{"formula": "Zn2Ni12CuAg", "sg": "Cmmm", "case": "(001) in-plane biaxial strain of -0.75%", "xc": "DFT (PBEsol)", "V/N [Å^3/atom]": 11.0}
{"formula": "VP2O6F2", "sg": "P-3", "xc": "rev-vdW-DF2", "V/N [Å^3/atom]": 12.7}
{"formula": "Fe6TlSn", "sg": "P4/mmm", "case": "ferromagnetic (100) sheets with alternating magnetization", "xc": "r2SCAN meta-GGA", "remark": "doubtful", "V/N [Å^3/atom]": 14.6}
{"formula": "VTaSiC3", "sg": "P3m1", "case": "uniaxially strained by -0.5% along [1-100]", "xc": "CHGNet 0.3.0 (machine-learned potential)", "V/N [Å^3/atom]": 12.0}
{"formula": "PbMn2F6", "sg": "P-31m", "case": "ferromagnetic (11-20) sheets with alternating magnetization", "xc": "SCAN+rVV10", "V/N [Å^3/atom]": 15.2}
{"formula": "In4NSb3", "sg": "R3m", "case": "at 4.5 GPa", "xc": "HSE06 hybrid DFT", "V/N [Å^3/atom]": 27.6}
{"formula": "ordered Ba0.5Sr0.5HfO3", "sg": "P4/mmm", "xc": "r2SCAN+rVV10", "V/N [Å^3/atom]": 14.0}
{"formula": "L12 Pd3Sn", "case": "(001) in-plane biaxial strain of -3%", "xc": "DFT (PBEsol)", "V/N [Å^3/atom]": 15.3, "measured": "unstrained Pd3Sn (Pm-3m): volume = 15.71 Å³/atom (diffraction)"}
{"formula": "Ru3Ni3Ge2Si2", "sg": "Cm", "xc": "DFT (PBEsol)", "V/N [Å^3/atom]": 13.5}
{"formula": "Ga4AlInN6", "sg": "Cmmm", "case": "uniaxially strained by -1.6% along [001]", "xc": "PET-OMat-S (machine-learned potential)", "V/N [Å^3/atom]": 10.1}
{"formula": "Ag3In2Sn3", "sg": "R-3m", "xc": "HISS", "remark": "doubtful: it relaxed to a cell whose proportions differ from the given one's by over 8%", "V/N [Å^3/atom]": 22.8}
{"formula": "Ruddlesden-Popper Sr2HfO4", "sg": "I4/mmm", "xc": "r2SCAN meta-GGA", "V/N [Å^3/atom]": 15.2}
{"formula": "MgZnSSe", "sg": "R3m", "xc": "SevenNet-0 (machine-learned potential)", "V/N [Å^3/atom]": 23.4}
{"formula": "Hf3Sn", "sg": "P6_3/mmc", "xc": "HSE06 hybrid DFT", "V/N [Å^3/atom]": 21.6}
{"formula": "In4GaSb2As3", "sg": "Cm", "case": "-0.5% biaxial strain in the (100) plane", "xc": "r2SCAN meta-GGA", "V/N [Å^3/atom]": 29.6}
{"formula": "CdZn2O3", "sg": "P3m1", "xc": "BEEF-vdW", "V/N [Å^3/atom]": 14.1}